Calculated properties

crystal  space group  case  observed  functional  remark  result
Mg2SiO4  Cmc21  -  Mg2SiO4 (Pnma): bulk modulus 128.6 GPa (300 K, adiabatic)  DFT-r2SCAN  -  bulk elastic modulus 190 GPa
MoB2O6  P-1  -  -  DFT-r2SCAN  -  bulk elastic modulus 31 GPa
MgS  Pnma  (001) surface  -  DFT-r2SCAN  -  E_vac − E_VBM 5.96 eV
YCuTe2(01-12) slab  P3m1  -  -  r2SCAN+rVV10  -  surface energy per unit area 0.49 J/m^2
NaW3C2N2  P-3m1  -  -  DFT-r2SCAN  the magnetic order is undecided  site magnetic moment (max.) 0.21 μB; spontaneous magnetization 0.00 T; abs((N_↑ − N_↓)/(N_↑ + N_↓)) at E_F 0.00 %; energy of the lowest non-ferromagnetic order relative to the ferromagnetic state -3 meV per magnetic atom
Li6TlSn8Br24(101) slab  P-1  -  -  DFT-r2SCAN  perhaps lowered by a distortion  surface energy per unit area 0.09 J/m^2
GaAsO4  P2/c  -  -  r2SCAN+rVV10  -  DOS effective mass of electrons m_de 0.40 m0; DOS effective mass m_d* for holes 10.35 m0; minimum CB to CB+1 separation ΔE_min around the CBM 1.43 eV; electron effective mass in the lightest direction 0.38 m0; largest principal value of the conduction-band effective mass tensor 0.43 m0; splitting between the spin-up and spin-down conduction band minima 0.00 eV
Ta3GaGe5  C2  -  -  DFT-r2SCAN  -  V/N 16.0 A^3/atom
AuAl  P212121  -  AuAl (phase not stated): formation enthalpy -77.4 kJ/mol (assumed ordered)  DFT-r2SCAN  -  heat of formation -0.38 eV per atom
Ti7Al13  P4/mmm  -  -  DFT-r2SCAN  the magnetic order is undecided  net magnetic moment μ 0.05 μB per atom
NbW4  I4/m  -  -  DFT-r2SCAN  -  bulk elastic modulus 288 GPa
BiNbO4  Cc  -  BiNbO4 (P-1): volume 13.55 Å³/atom (diffraction)  DFT-r2SCAN  -  V/N 14.1 A^3/atom